DFT results

Calculations on gold replacing magnesium (site 2 of 2) in rhombohedral WZnMg₂O₆ (space group R3) (sublattice concentration 1/8) with DD-r2SCANH yield a calculated largest gap near E_F of 1.894 eV, a calculated HOMO-LUMO energy gap ΔE_HL of 0.000 eV, a total spin moment per cell of 1 Bohr magnetons and a highest spin moment of any atom of 0.569 Bohr magnetons.
Experimentally, undoped TiS2 (CdI2 type, P-3m1) has a band gap of 0.3 eV (single crystal). With HSE06, we obtain for a neutral sulfur-on-titanium antisite in tetragonal TiS₂ (space group I4/m) (36-atom supercell) a calculated largest gap near E_F of 1.203 eV and a calculated HOMO-LUMO energy gap ΔE_HL of 1.203 eV.
With DD-r2SCANH, we obtain for monoclinic MoW₃SSe₇ (space group Pm) a calculated largest gap near E_F of 1.408 eV and a calculated HOMO-LUMO energy gap ΔE_HL of 1.408 eV.
With HSE06, we obtain for a neutral oxygen interstitial defect in trigonal AcLiSbH (space group P3m1) (32-atom supercell) a calculated largest gap near E_F of 1.791 eV and a calculated HOMO-LUMO energy gap ΔE_HL of 1.791 eV.
Calculations on germanium replacing oxygen (next to 6 Ba) in tetragonal Ba₃SiO₅ (space group I4/mcm) (sublattice concentration 1/20) with HSE06 (remark: doubtful: the run may have ended in a false, metastable or unconverged electronic or spin state) yield a calculated largest gap near E_F of 1.542 eV and a calculated HOMO-LUMO energy gap ΔE_HL of 0.000 eV.
Calculations on Ge substituting for B in CsBC4N4 (space group C2/c) (1 in 4) with r2SCAN+D3(BJ) yield a calculated largest gap near E_F of 4.596 eV and a calculated HOMO-LUMO energy gap ΔE_HL of 0.711 eV.
With DD-RSH-CAM, we obtain for a neutral gallium-on-aluminum antisite in tetragonal AlGaBaS₄ (space group P4/nbm) (28-atom supercell) a calculated largest gap near E_F of 4.696 eV and a calculated HOMO-LUMO energy gap ΔE_HL of 4.696 eV.
As measured, undoped CdCu2GeSe4 (tetragonal stannite, I-42m) has a band gap of 1.2 eV (single crystal, 300 K, optical absorption). Calculations on antimony replacing selenium in tetragonal CdCu₂GeSe₄ (sublattice concentration 1/16) with HSE06 yield a calculated largest gap near E_F of 0.264 eV and a calculated HOMO-LUMO energy gap ΔE_HL of 0.000 eV.
With LDA, we obtain for hydrogen replacing oxygen (site 1 of 9) in CaSiO₃-walstromite (sublattice concentration 1/36) a calculated largest gap near E_F of 4.704 eV and a calculated HOMO-LUMO energy gap ΔE_HL of 0.000 eV.
Calculations on silver replacing yttrium in thortveitite-type Y₂Si₂O₇ (dopant: Ag, 16.7%) with r²SCAN yield a calculated largest gap near E_F of 4.137 eV and a calculated HOMO-LUMO energy gap ΔE_HL of 0.930 eV.
With LDA+U, we obtain for niobium replacing uranium in tetragonal UNa₄O₅ (space group I4/m) (sublattice concentration 1/4) a calculated largest gap near E_F of 3.347 eV and a calculated HOMO-LUMO energy gap ΔE_HL of 0.000 eV.
With HSE06, we obtain for tantalum replacing indium in trigonal InSiTe₃ (space group P-31m) (sublattice concentration 1/6) a calculated largest gap near E_F of 0.532 eV and a calculated HOMO-LUMO energy gap ΔE_HL of 0.000 eV.
Calculations on Ga5P4Sb (space group Cm) with r²SCAN yield a calculated largest gap near E_F of 0.204 eV and a calculated HOMO-LUMO energy gap ΔE_HL of 0.204 eV.
As measured, undoped Cu2ZnSiS4 (orthorhombic wurtz-stannite, Pmn21) has an optical gap of 3.25 eV (optical band edge). Calculations on Ta substituting for Zn in Cu2ZnSiS4 (space group Pmn21) (1 in 4) with CAM-B3LYP (remark: doubtful) yield a calculated largest gap near E_F of 3.552 eV.
With r2SCAN+D3(BJ), we obtain for germanium replacing phosphorus (next to 3 Al and 1 Ga) in trigonal Al₂GaPSb₂ (space group P3m1) (sublattice concentration 1/6) a calculated largest gap near E_F of 0.658 eV and a calculated HOMO-LUMO energy gap ΔE_HL of 0.000 eV.
In the lab, Ba2BiNbO6 (double perovskite, R-3) shows a band gap of 2.8 eV (film, 300 K, UV-vis-NIR absorption). Calculations on Ba2BiNbO6 (space group I4/m) with TASK yield a calculated largest gap near E_F of 3.021 eV and a calculated HOMO-LUMO energy gap ΔE_HL of 3.021 eV.
Calculations on sodium replacing calcium in tetragonal CoCa₂Si₂O₇ (space group P-42₁m) (sublattice concentration 1/8) with Hartree-Fock (remark: doubtful) yield a calculated largest gap near E_F of 12.11 eV.
With HSE06, we obtain for Si substituting for O in 2H-BaNiO3 (space group P63/mmc) (1 in 18) (remark: doubtful) a calculated largest gap near E_F of 1.533 eV.
Calculations on cadmium replacing indium in monoclinic Ga₃InP₃Sb (space group Pm) (sublattice concentration 1/4) with LAK yield a calculated largest gap near E_F of 0.498 eV and a calculated HOMO-LUMO energy gap ΔE_HL of 0.000 eV.
Experiment gives undoped CuBS2 (I-42d) a band gap of 3.61 eV (powder, UV-Vis diffuse reflectance). With HSE06, we obtain for Zn substituting for Cu in CuBS2 (space group I-42d) (25% Zn) a calculated largest gap near E_F of 2.458 eV and a calculated HOMO-LUMO energy gap ΔE_HL of 0.000 eV.
With r2SCAN0, we obtain for arsenic replacing nitrogen (site 2 of 3) in monoclinic Y₂C₃N₆ (space group C2/m) (dopant: As, 8.33%) a calculated largest gap near E_F of 3.949 eV and a calculated HOMO-LUMO energy gap ΔE_HL of 3.949 eV.
With LDA, we obtain for a neutral Cd vacancy in CdZn2S2Te (space group P3m1) (24-atom cell) a calculated largest gap near E_F of 0.596 eV and a calculated HOMO-LUMO energy gap ΔE_HL of 0.000 eV.
Calculations on monoclinic GaSr₃Sb₃ (space group P2₁/c) with HSE06 yield a calculated largest gap near E_F of 0.829 eV and a calculated HOMO-LUMO energy gap ΔE_HL of 0.829 eV.
Calculations on La substituting for Sr in Sr2VPO7 (space group Cm) (1 in 6) with DD-r2SCANH (remark: doubtful) yield a calculated largest gap near E_F of 3.032 eV.